Simulation summary

WB4 (P63/mmc); AM05; B_0 311 GPa [experiment: WB4 (hexagonal hP10, P63/mmc): bulk modulus 262.5 GPa (single crystal, 295 K, single-crystal X-ray diffraction under pressure to 54 GPa)]
chalcopyrite CuGaS2 (I-42d); rVV10; B_0 74 GPa [experiment: bulk modulus 94 GPa (chalcopyrite)]